Computed values

According to BEEF-vdW, FeRhNi4 (Amm2) (+2% biaxial strain in the (001) plane) has a density of states within about 0.2 eV of the Fermi level of 0.957 states/eV per atom, a spin polarisation near the Fermi level of -62.87 % and a largest spin moment on one atom of 2.870 μB.

According to r²SCAN, WV2O6 (P42/mnm) (-1.5% uniaxial strain along [100]) has a volume of 10.5 Å³ per atom. As measured, unstrained WV2O6 (P42/mnm) has a volume of 10.54 Å³/atom (diffraction).

At the PBEsol level, MgLa2CoAg (P4/mmm) shows a volume of 25.6 Å³ per atom.

At the PET-OMat-S (machine-learned potential) level, Ba3Sb2Si2 (Immm) shows a lowest optical phonon at the zone centre (negative if imaginary) of -104.7 cm⁻¹.

At the HSE06+D3 level, C20H16Br2 (P-1) shows a longest distance from H to its first shell of neighbours of 1.085 Å.

At the SevenNet-l3i5+D3(BJ) (machine-learned potential) level, CsTaN2O8 (C2/m) shows a formation energy of -1.03 eV per atom.

According to PBEsol, ordered Hf1.5Ti0.5Cu3 (Amm2) has a density of states within about 0.2 eV of the Fermi level of 0.815 states/eV per atom, a spin polarisation near the Fermi level of 2.67 % and a largest spin moment on one atom of 0.323 μB.

At the MS-B86bl level, CaSe (Pm-3m) shows a hole mass (harmonic mean over directions) of 0.346 m_e.

At the rVV10 level, niobium(IV) sulfide (NbS2) (R-3m) shows a calculated band gap of 0.00 eV. Measurements on NbS2 (P63/mmc) find a band gap of 0 eV (a metal, no gap).

At the MACE-MPA-0 (machine-learned potential) level, Ru2Pt2Ni5 (C2/m) shows a bulk modulus of 223 GPa.

According to LDA, ordered CuGa0.5Al0.5Se2 (Aem2) (remark: doubtful: it includes the strain energy of another functional's geometry) has an energy relative to the I-42m order of 25.49 meV/atom.

According to PBEsol, Pt4In3Tl (Fmmm) has a density of 15.49 g/cm³, a mean distance to the nearest neighbour of 2.827 Å, a lattice constant a of 6.442 Å, a lattice constant b of 6.598 Å, a lattice constant c of 13.41 Å and a mean distance from the Tl site to its 8 nearest neighbours of 2.896 Å.